Simulation summary

Within DFT (PBEsol), HfNbTiN3 (P312) is found to have an elastic stiffness constant C33 of 626.5 GPa, an elastic stiffness constant C44 of 161.8 GPa, an isotropic Poisson ratio (VRH) of 0.254, a polycrystalline longitudinal sound velocity of 7.400 km/s, a transverse acoustic velocity v_T in polycrystalline form of 4.251 km/s and a θ_D from elastic constants of 636.6 K.

In2PBi (I-42d) was studied in DFT (r2SCAN), where its volume per atom equals 31 Å3/atom.

LaInGaAl2 (Cmcm) was studied in hybrid DFT (HSE06), where its calculated band gap equals 0.0 eV.

Within SevenNet-0 (machine-learned potential), SrNi3 (R-3m) is found to have a Hill-averaged shear modulus G_H of 27.19 GPa, a VRH-averaged elastic modulus E of 71.61 GPa, an elastic stiffness constant C11 of 169.0 GPa, an elastic stiffness constant C12 of 56.57 GPa, an elastic stiffness constant C13 of 12.75 GPa and an elastic stiffness constant C33 of 110.5 GPa.

Within DFT (PBEsol), ordered Ba0.5Sr0.5LaPt4 (Immm) (remark: without LO-TO splitting) is found to have a top zone-centre optical mode of 193 1/cm.

Within TM, PdSi (Pm-3m) is found to have a volume per atom of 14 Å3/atom. As measured, PdSi (Pnma) has a volume of 14.65 Å³/atom (diffraction).

Cs2SnI3Br (I4mm) was studied in DSH+SOC, where its calculated lowest direct band-gap energy E_dir equals 1.408 eV.

Within DFT (r2SCAN), YRhPtPd (Pmmm) is found to have an electronic DOS in a window of about ±0.2 eV centered on the Fermi energy of 1.024 states/eV per atom, an average Fermi velocity of 3.436 10⁵ m/s, an isotropically averaged Drude plasma energy of 4.997 eV and a direction-averaged ρλ of 8.182 10⁻¹⁶ Ω m².

Within DFT (r2SCAN), BaCuAgO2 (C2/c) is found to have a conduction-band effective mass of 1.38 m_e.

Cu2ZnI4 (P-42m) was studied in hybrid DFT (HSE06), where its hole effective mass (harmonic mean over directions) equals 0.570 m_e.

Within PET-MAD-S 1.6+D3(BJ) (machine-learned potential), VNIBr3 (P-1) is found to have a Hill-averaged shear modulus G_H of 7.38 GPa, a VRH-averaged elastic modulus E of 18.88 GPa and an isotropic Poisson ratio (VRH) of 0.278.

Ag2GaO4 (I4_1/a) was studied in DFT (r2SCAN), where its volume per atom equals 12 Å3/atom.

ordered PbGeSe0.5Te1.5 (R-3m) was studied in B3LYP, where its calculated lowest direct band-gap energy E_dir equals 1.089 eV.

Mg2Co3Ga (R-3m) (under biaxial strain of +1% in the (0001) plane) was studied in hybrid DFT (HSE06), where its magnetic moment per atom equals 1.0 μ_B/atom.

Within hybrid DFT (HSE06), Ba3P2O2Se6 (P-3m1) (under biaxial strain of -0.75% in the (0001) plane) is found to have a calculated lowest direct band-gap energy E_dir of 1.942 eV.

Co5Ni (P4/mmm) (in the unit cell of Rh5Ni) was studied in hybrid DFT (HSE06) (remark: doubtful: the run may have ended in a false, metastable or unconverged electronic or spin state), where its magnetic moment per atom equals 1.8 μ_B/atom.

TaNiSi (F-43m) (under biaxial strain of +1% in the (001) plane) was studied in TM, where its electronic DOS in a window of about ±0.2 eV centered on the Fermi energy equals 0.710 states/eV per atom, its average Fermi velocity equals 3.889 10⁵ m/s, its strain energy per atom equals 2.532 meV atom⁻¹ and its mean in-plane stress σ_∥ (positive = tensile) equals 3.047 GPa.

SrO (P63/mmc) (started as P63/mmc) was studied in PET-OMAD-S (machine-learned potential), where its compression modulus equals 74 GPa. As measured, SrO (Fm-3m) has a bulk modulus of 91.2 GPa (adiabatic).

ordered In0.2Al0.8Sb0.2As0.8 (R3m) (under biaxial strain of -0.5% in the (11-20) plane) was studied in rVV10, where its calculated band gap equals 0.5 eV.

Within MACE-MPA-0 (machine-learned potential), La3AsP (C2/m) is found to have a compression modulus of 35 GPa.

Within DFT (LDA), Zn2GeO4 (I-42d) is found to have a calculated lowest direct band-gap energy E_dir of 1.973 eV. As measured, Zn2GeO4 (R-3) has a band gap of 4.9 eV (300 K).

Within BLYP, Cu3PS4 (P-43m) (remark: without LO-TO splitting) is found to have a top zone-centre optical mode of 365 1/cm. Experimentally, Cu3PS4 (Pmn21) has a highest zone-centre phonon of 539 cm⁻¹ (298 K, A' mode, IR and Raman).

Within DFT (PBEsol), La2Pd2Sn (Immm) is found to have an electron-phonon resistivity at 300 K of 39 μΩ-cm.

CuSc2AsS2 (I-4m2) was studied in r²SCAN+D3(BJ)+SOC, where its conduction-band effective mass equals 1.09 m_e.